Computed values

## Cd6Te5Se (space group P31m), +1.6% biaxial strain in the (0001) plane
GGA-PBE results
mean electron effective mass: 0.05 electron masses

## BiSbSe3, atomically thin sheet
HSE06 results
theoretical band gap: 1.18 eV

## tetragonal TiBaO3 (space group P4mm, no. 99), ε = -3% along [001], all other strain components zero
GW (G₀W₀@LDA) results
theoretical band gap: 3.35 eV
experimental value: TiBaO3 (P4mm): band gap 3.2 eV (undoped)

## monoclinic GeSn2N4 (space group Pm, no. 6)
PET-OMat-S (machine-learned potential) results
volume: 15.3 Å³ per atom

## rhombohedral VHf4C5 (space group R-3m, no. 166)
PET-OMAD-S (machine-learned potential) results
bulk modulus: 244 GPa

## InGaSb2 (space group P3m1), -1% uniaxial strain along [11-20]
PET-OMAD-S (machine-learned potential) results
lowest optical phonon at the zone centre (negative if imaginary): 32.74 cm⁻¹

## trigonal W2TiCN2 (space group P3m1, no. 156), pressurized to 2 GPa
GGA-PBEsol results
volume: 11.9 Å³ per atom

## HfNbAl3C4 (space group P-6m2)
PET-OMat-S (machine-learned potential) results
remark: without LO-TO splitting
highest zone-center phonon frequency: 819 cm⁻¹

## trigonal ZrCo2Si6 (space group P-3m1, no. 164)
GGA-PBE results
density of states within about 0.2 eV of the Fermi level: 0.308 states/eV per atom

## CaYAsS (space group P4/mmm)
SevenNet-0 (machine-learned potential) results
bulk modulus: 60 GPa

## ZrHfSeS3O2, atomically thin sheet, biaxially strained in plane by +1%
GGA-PBEsol results
remark: doubtful
electron affinity: 4.28 eV

## cinnabar-type HgSe
PET-MAD-S 1.6+D3(BJ) (machine-learned potential) results
remark: without LO-TO splitting
highest zone-center phonon frequency: 226 cm⁻¹
experimental value: HgSe (F-43m): highest zone-centre phonon 133 cm⁻¹ (90 K, Raman scattering)

## hexagonal Ni2LaSi3 (space group P6/mmm, no. 191)
PET-OMat-S (machine-learned potential) results
remark: without LO-TO splitting
highest zone-center phonon frequency: 370 cm⁻¹

## monoclinic ordered Mg0.25Cd0.5Zn0.25Se (space group Cm, no. 8)
MACE-MPA-0+D3(BJ) (machine-learned potential) results
lowest optical phonon at the zone centre (negative if imaginary): 29.63 cm⁻¹

## trigonal ReTiS3Se (space group P3m1, no. 156), -3% (0001) biaxial strain
LDA results
largest spin moment on one atom: 0.001 μB

## hexagonal Cu2La (space group P6/mmm, no. 191)
GGA-PBEsol results
density of states within about 0.2 eV of the Fermi level: 0.607 states/eV per atom
mean Fermi velocity: 5.447 10⁵ m/s

## defect chalcopyrite Al2CdTe4 (space group I-4, no. 82)
LDA results
remark: without LO-TO splitting
highest zone-center phonon frequency: 333 cm⁻¹

## InGa3AlP5 (space group R3m)
r²SCAN results
remark: doubtful
mean electron effective mass: 0.19 electron masses

## TiWCo4 (space group F-43m), +2.25% biaxial strain in the (111) plane
GGA-PBE results
net magnetic moment: 0.31 μB per atom

## cubic KSbO3 (space group Pm-3m, no. 221), pressurized to 2 GPa
MACE-MPA-0 (machine-learned potential) results
shear modulus (Hill average): 101.9 GPa
Young's modulus (Hill average): 248.4 GPa
Poisson's ratio (Hill average): 0.219
longitudinal speed of sound in a polycrystal: 7.255 km/s
transverse speed of sound in a polycrystal: 4.353 km/s
elastic Debye temperature: 611.3 K

## monoclinic ordered Mg0.375Zn0.625O (space group Pm, no. 6), -1% axial strain in the [001] direction
GGA-PBEsol results
mean electron effective mass: 0.24 electron masses

## orthorhombic ordered Sn0.25Si0.75C (space group Amm2, no. 38), -0.8% axial strain in the [100] direction
LDA results
hole mass (harmonic mean over directions): 0.467 m_e

## tetragonal SnZnMgSe4 (space group I-4, no. 82)
GGA-PBEsol results
volume: 26.4 Å³ per atom

## Se (space group P3121), +1% uniaxial strain along [0001]
LDA results
volume: 23.6 Å³ per atom
experimental value: unstrained Se (P3221): volume 27.10 Å³/atom (diffraction)